{"formula": "PbMgF₆", "sg": "R3̄, No. 148", "xc": "r2SCAN meta-GGA", "εs": 6}
{"formula": "MnGaMoO₆", "sg": "P4₂nm, No. 102", "xc": "r2SCAN+U and HSE06", "εs": 27}
{"formula": "CaCuAs", "sg": "P6₃/mmc, No. 194", "xc": "r2SCAN meta-GGA", "εs": 21}
{"formula": "CuZn₂AlSe₄", "sg": "I4̄2m, No. 121", "xc": "r2SCAN meta-GGA", "εs": 9}
{"formula": "ZnV2O6", "sg": "Pbcn", "xc": "r2SCAN meta-GGA", "εs": 27, "lab value": "ZnV2O6 (C2/m): static permittivity = 14.6 (polycrystal, microwave dielectric measurement)"}
{"formula": "C₁₃H₉MnNO₅", "sg": "Imma, No. 74", "xc": "r2SCAN+rVV10 and HSE06", "remark": "has imaginary modes", "εs": 4}
{"formula": "K₂Na₃P₃O₁₀", "sg": "C2/c, No. 15", "xc": "r2SCAN meta-GGA", "εs": 6}
{"formula": "ordered Hg₀.₅Zn₀.₅Se", "sg": "Pna2₁, No. 33", "xc": "r2SCAN and r2SCAN+rVV10", "εs": 14}